Zr2SeTe3 (P3m1) was studied in PBE+D3(BJ), where its V/N equals 28.1 Å³/atom.

HfSi5C6 (P3m1, trigonal) was studied in GFN1-xTB (tight binding) (remark: doubtful), where its harmonic mean of the directional hole effective masses equals 2.015 m_0.

ordered In0.75Ga0.25Se0.5S0.5 (P3m1, trigonal) was studied in PBE+D3(BJ), where its lattice constant a equals 3.886 angstrom, its c lattice constant equals 16.29 angstrom, its calculated density equals 4.958 g cm⁻³, its mean NN distance equals 2.553 angstrom, its minimum first-shell coordination distance d_min of Se equals 2.514 angstrom and its d_max from Se to its first coordination shell equals 2.630 angstrom.

Within DFT (LDA), rhombohedral LaCuO3 is found to have an electronic density of states near the Fermi level (within about 0.2 eV) of 0.281 states/eV per atom.

Within DFT-r2SCAN, a 2D sheet of ordered Sn0.5Ge0.5Bi2Se4 (+1% biaxial strain in its plane) is found to have a mean NN distance of 2.833 angstrom, a z_max − z_min of the atomic positions of 10.82 angstrom, a minimum first-shell coordination distance d_min of Sn of 2.792 angstrom and a d_max from Sn to its first coordination shell of 2.828 angstrom.

Within PBE+D3(BJ), MoReS4 (P-6m2, hexagonal) (at 0.5 GPa) is found to have an electronic density of states near the Fermi level (within about 0.2 eV) of 0.547 states/eV per atom.

Ge2SiN4 (Pm, monoclinic) (+1% uniaxial strain along [010]) was studied in HSE06@PBE, where its computed VBM–CBM gap equals 4.58 eV.

Within MACE-MPA-0 (machine-learned potential), Fe4CoNi (Amm2) is found to have a bulk modulus B of 195 GPa.

ordered RbI0.5Br0.5 (P4/mmm, tetragonal) was studied in RPBE (remark: doubtful: it includes the strain energy of another functional's geometry), where its enthalpy of formation equals -1.57 eV atom⁻¹.

Within DFT-r2SCAN, Ta4WTi2C7 (Cm) (-2.4% biaxial strain in the (001) plane) is found to have a V/N of 10.4 Å³/atom.

Mg3SbBi (P3m1, trigonal) (+0.8% biaxial strain in the (0001) plane) was studied in DFT-r2SCAN, where its strain energy equals 1.103 meV atom⁻¹ and its average in-plane stress (σxx + σyy)/2 (tensile > 0) equals 0.802 GPa.

Measurements on unstrained Gd2O3 (Ia-3) find a volume of 15.80 Å³/atom (293 K, diffraction). Within rigid-ion Morse (force field), hexagonal Gd2O3 (P-3m1) (+1.6% uniaxial strain along [0001]) is found to have a V/N of 15.0 Å³/atom.

Within SevenNet-0 (machine-learned potential), HfZr2NbO8 (C222) is found to have a softest optical mode frequency at q = 0 (negative if unstable) of 56.08 cm^-1.

ScSbI6 (R3, rhombohedral) was studied in PBE+D3(BJ), where its enthalpy of formation equals -1.13 eV atom⁻¹.

Measurements on AuBr (P42/ncm) find a volume of 28.02 Å³/atom (diffraction). Within optB88-vdW, AuBr (P42/ncm) is found to have a V/N of 28.1 Å³/atom.

Within DFT-PBE, TaGeSi (Cm, monoclinic) is found to have an enthalpy of formation of -0.24 eV atom⁻¹.

LaScAl2O6 (R32, rhombohedral) was studied in DFT-r2SCAN, where its V/N equals 10.3 Å³/atom.

Within rigid-ion Morse (force field), GeSiO4 (Cmmm) (-1% uniaxial strain along [001]) (remark: without LO-TO splitting) is found to have a maximum zone-center phonon frequency (no LO-TO splitting) of 1007 cm^-1.

Within optB88-vdW, Mg3Zn5O8 (Pm) (Pm order with 42% unlike pairs) is found to have a V/N of 12.2 Å³/atom.

Within DFT-r2SCAN, TaSiC2 (P3m1, trigonal) is found to have a lattice constant a of 3.122 angstrom, a c lattice constant of 17.00 angstrom, a calculated density of 8.091 g cm⁻³ and a mean NN distance of 1.887 angstrom.

Within DFT-PBEsol, ScGa2AlO6 (R3, rhombohedral) is found to have a lattice constant a of 5.040 angstrom, a c lattice constant of 13.41 angstrom, a calculated density of 5.189 g cm⁻³, a mean NN distance of 1.924 angstrom, a minimum first-shell coordination distance d_min of Al of 1.893 angstrom and a d_max from Al to its first coordination shell of 1.983 angstrom.

TiWO5 (Cc) (+0.8% biaxial strain in the (100) plane) was studied in DFT-PBE, where its lattice constant a equals 12.55 angstrom, its unit cell dimension b equals 4.931 angstrom, its c lattice constant equals 5.562 angstrom, its calculated density equals 6.195 g cm⁻³, its mean NN distance equals 1.819 angstrom and its minimum first-shell coordination distance d_min of W equals 1.778 angstrom.

Within HSEsol, BiSb3Se4Te2 (Pm) is found to have a computed Eg (direct) of 0.519 eV.

Within rVV10, cadmium oxide (P4/nmm, tetragonal) (on the lattice of SnO) is found to have an electronic density of states near the Fermi level (within about 0.2 eV) of 0.624 states/eV per atom.

Within DFT (LDA), Ba2ZrSnO6 (P4/mmm, tetragonal) (remark: doubtful) is found to have a harmonic mean of the directional hole effective masses of 1.136 m_0.

Within DFT-PBE, ordered AlIn0.5Ga0.5O3 (R3, rhombohedral) (+2% biaxial strain in the (0001) plane) is found to have a lattice constant a of 5.171 angstrom, a c lattice constant of 13.33 angstrom, a calculated density of 5.400 g cm⁻³, a mean NN distance of 1.949 angstrom, a minimum first-shell coordination distance d_min of Al of 1.910 angstrom and a d_max from Al to its first coordination shell of 2.035 angstrom.

Within DFT (LDA), TiSnS3Se (P3m1, trigonal) (remark: doubtful: it includes the strain energy of another functional's geometry) is found to have an enthalpy of formation of -0.88 eV atom⁻¹.

Experimentally, unstrained RuAl (Pm-3m) has a band gap of 0 eV (metallic, no gap). B2 ruthenium aluminide (-1.2% uniaxial strain along [110]) was studied in WC+SOC, where its computed VBM–CBM gap equals 0.00 eV.

Within GFN1-xTB (tight binding), ordered Sn0.6Ge0.2Si0.2 (R3m, rhombohedral) is found to have a bulk modulus B of 64 GPa.

MgSnO2 (I4mm) was studied in SevenNet-l3i5+D3(BJ) (machine-learned potential), where its Hill shear modulus equals 21.28 GPa, its E_Hill equals 57.38 GPa, its elastic modulus C11 equals 107.7 GPa, its elastic modulus C12 equals 97.29 GPa, its elastic modulus C13 equals 24.57 GPa and its elastic modulus C33 equals 89.23 GPa.

CoRh4Al5 (P4/m, tetragonal) was studied in DFT-PBE, where its computed VBM–CBM gap equals 0.00 eV.

Within DFT-PBEsol, NaMgAs (P4/nmm) (at 1 GPa) is found to have a softest optical mode frequency at q = 0 (negative if unstable) of 93.63 cm^-1.